Computed values

Task: estimate the DFT (PBEsol) result for Al3BN4 (P-43m, No. 215) (+3.6% equibiaxial strain in (001), other strain components zero).
Answer: min. optical phonon freq. at Γ (imag. as negative) 323.6 cm-1, average high-frequency dielectric constant 5.042, n_avg (long-wavelength limit, mean over directions) 2.245 and ne − no 0.000

Task: estimate the MACE-MPA-0 (machine-learned potential) result for KYSn2O6 (Amm2) (started as Cm).
Answer: volume 13.7 Å³ per atom

Task: estimate the EAM (force field) result for intermetallic W2AlNi (Pmm2, No. 25) (at p = 8 GPa).
Answer: volume 15.0 Å³ per atom

Task: estimate the DFT-LDA result for MgP2H8 (P-3m1, No. 164) (remark: doubtful: it relaxed to a cell whose proportions differ from the given one's by over 8%).
Answer: formation energy per atom 0.26 eV atom⁻¹

Q: What does DFT (r2SCAN) give for ordered Hg0.5Zn0.5Se0.5Te0.25S0.25 (P3m1, No. 156) (remark: without LO-TO splitting)?
A: The highest optical phonon frequency at Γ is 300 cm-1.

Experiment gives AlN (F-43m) a highest zone-centre phonon of 646 cm⁻¹ (film, infrared spectroscopic ellipsometry).
Q: What does PET-MAD-S 1.6+D3(BJ) (machine-learned potential) give for AlN (Fm-3m) (-1% biaxial strain in the (001) plane) (remark: without LO-TO splitting)?
A: The highest optical phonon frequency at Γ is 510 cm-1.

Q: What does PET-OMat-S (machine-learned potential) give for AuSi2Sb2 (C2/c, No. 15) (remark: doubtful: it relaxed to a cell whose proportions differ from the given one's by over 8%)?
A: The volume is 24.5 Å³ per atom.

Task: estimate the rev-vdW-DF2 result for TiTa (Pm-3m).
Answer: formation energy per atom 0.12 eV atom⁻¹

Q: What does DFT (PBE) give for Li2GaAlO4 (C2/m) (+3% biaxial strain in the (010) plane, other dimensions held)?
A: The calculated VBM–CBM gap is 4.26 eV.

Task: estimate the PW91 result for a free-standing 2D crystal of Ge2MoCrTe6 (uniaxially strained in-plane by +1%, normal to a shortest lattice vector).
Answer: electron affinity χ 4.79 eV

Task: estimate the SevenNet-l3i5 (machine-learned potential) result for Li2AgHF2 (P-3m1, No. 164).
Answer: min. optical phonon freq. at Γ (imag. as negative) 40.51 cm-1

Q: What does DFT (PBEsol) give for NbW2MoS8 (Pmm2)?
A: The electronic density of states near the Fermi level (within about 0.4 eV) is 0.230 states/eV per atom.